At the HISS level, rhombohedral LaAlO3 (R-3c) (-0.8% uniaxial strain along [0001]) shows a theoretical direct gap Eg,dir of 6.131 eV. Experiment gives unstrained LaAlO3 (R-3c) a band gap of 5.6 eV (single crystal, optical measurement). According to MACE-MPA-0 (machine-learned potential), tetragonal Fe1 N1 Sr1 (P4/nmm) (remark: doubtful: it relaxed to a cell whose proportions differ from the given one's by over 8%) has a mean atomic volume of 18 Å^3/atom.